C2H10AlN (P21/c): theory against experiment

### Volume
| source | value | notes |
|---|---|---|
| r2SCAN+rVV10 | 8.97 Å³/atom | calculated |
| measured | 9.77 Å³/atom | 150 K, diffraction |